First-principles data

As measured, BaO (Fm-3m) has an electron affinity of 1.3 eV. When a (001)-oriented rock-salt BaO surface (film thickness 5.5 Å) is calculated with SCAN, the EA is 0.83 eV.

We ran HSE06@PBE on a (11-20)-oriented trigonal LaLuO3 surface in P3m1 (film thickness 3.8 Å) and found that its EA is 1.36 eV.

We ran LDA on the (10-10) surface of Ga6AsP2Sb3 in P31m (18.7 Å film) and found that its EA is 4.45 eV.

We ran PBE on a sheet of MoS2 and found that its EA is 4.30 eV.

We ran PBEsol on a (10-10)-oriented trigonal F6Li2Sn surface in P-31m (film thickness 17.5 Å) and found that its EA is 3.44 eV.

When a (010)-oriented orthorhombic Hf3O8Si surface in Cmmm (film thickness 9.9 Å) is calculated with BLYP, the EA is 4.81 eV.

When a (11-20)-oriented trigonal AlGa2N3 surface in P3m1 (film thickness 7.9 Å) is calculated with HSE06@PBE, the EA is 3.51 eV.

When a (11-20)-oriented trigonal SSe2TeZn4 surface in P3m1 (film thickness 8.0 Å) is calculated with PBEsol, the EA is 3.59 eV.

When a (100)-oriented orthorhombic GeO4Si surface in Cmmm (film thickness 9.2 Å) is calculated with PBE, the EA is 5.40 eV.

Experimentally, GeSe (Pnma) has an electron affinity of 4.27 eV (ionisation energy less the band gap). When a two-dimensional crystal of orthorhombic GeSe (4L) is calculated with r2SCAN, the EA is 3.68 eV.

When a two-dimensional crystal of tetragonal CdCl2 in P-4m2 (2L) is calculated with PBE+D3, the EA is 4.46 eV.

We ran PBE on a (11-20)-oriented rhombohedral BaF4Sr surface in R-3m (film thickness 6.5 Å) and found that its EA is 0.98 eV.

We ran WC on the (11-20) surface of AgBiAsI in P3m1 (4.3 Å film) and found that its EA is 3.73 eV.

We ran r2SCAN on a (100)-oriented tetragonal MgNbO6Ta surface in P-421m (film thickness 9.5 Å) and found that its EA is 4.99 eV.

We ran LDA on a two-dimensional crystal of monoclinic S4SnZr in P2/m (1L nanosheet) and found that its EA is 6.57 eV.

We ran HSE06@PBE on a (100)-oriented monoclinic AlNbO4 surface (film thickness 5.8 Å) and found that its EA is 3.02 eV.

When a (100)-oriented β-Cl3CrCs surface (film thickness 12.4 Å) is calculated with LDA (remark: not the ground state), the EA is 3.13 eV.

When a (010)-oriented orthorhombic CuO3Sr2 surface in Immm (film thickness 8.0 Å) is calculated with PBEsol, the EA is 2.72 eV.

When GaN (P63mc) is measured, the electron affinity is 4.1 eV. We ran PBEsol on a (110)-oriented β-GaN surface (film thickness 9.6 Å) and found that its EA is 4.25 eV.

When a (11-20)-oriented rhombohedral AlInO4Zn surface in R3m (film thickness 6.6 Å) is calculated with PBE, the EA is 4.49 eV.

We ran PBEsol on a (100)-oriented tetragonal Al2InSb3 surface in I-4m2 (film thickness 11.1 Å) and found that its EA is 4.28 eV.

Experiment gives GaP (F-43m) an electron affinity of 4 eV (300 K). When the (11-20) surface of wurtzite GaP in P63mc (3.8 Å film) is calculated with PBEsol, the EA is 3.89 eV.

We ran HSE06@PBE on a (11-20)-oriented trigonal Be3MgO4 surface in P3m1 (film thickness 5.7 Å) and found that its EA is 1.82 eV.

Experimentally, AlAs (zincblende, F-43m) has an electron affinity of 3.5 eV (298 K). When a (11-20)-oriented wurtzite AlAs surface in P63mc (film thickness 8.0 Å) is calculated with PBEsol, the EA is 3.92 eV.

We ran HSE06@PBE on a (010)-oriented monoclinic AlAs2In2P surface in Cm (film thickness 8.2 Å) and found that its EA is 3.64 eV.

When the (11-20) surface of InBAsBi in R3m (4.1 Å film) is calculated with WC, the EA is 3.85 eV.

Measurements on TeZn (cubic, F-43m) find an electron affinity of 3.53 eV (298 K). When a (11-20)-oriented hexagonal TeZn surface in P63mc (film thickness 8.5 Å) is calculated with HSE06@PBE, the EA is 2.77 eV.

Experiment gives O2Ti (rutile, P42/mnm) an electron affinity of 3.9 eV (approximate). When a (10-11)-oriented hexagonal O2Ti surface in P6222 (film thickness 3.9 Å) is calculated with PBE, the EA is 4.71 eV.

We ran PBE+D3 on a two-dimensional crystal of monoclinic Bi2Sb4Se2Te7 in Cm (2L) (remark: doubtful) and found that its EA is 4.47 eV.

We ran rev-vdW-DF2 on a sheet of CdSnCl4 in C2/m (1 layer) and found that its EA is 3.96 eV.

We ran r2SCAN+rVV10 on a two-dimensional crystal of trigonal Mo2O8Zr in P-3m1 (2L) and found that its EA is 5.57 eV.

When a sheet of Ga6Te3Se2S is calculated with PBEsol (remark: doubtful), the EA is 3.84 eV.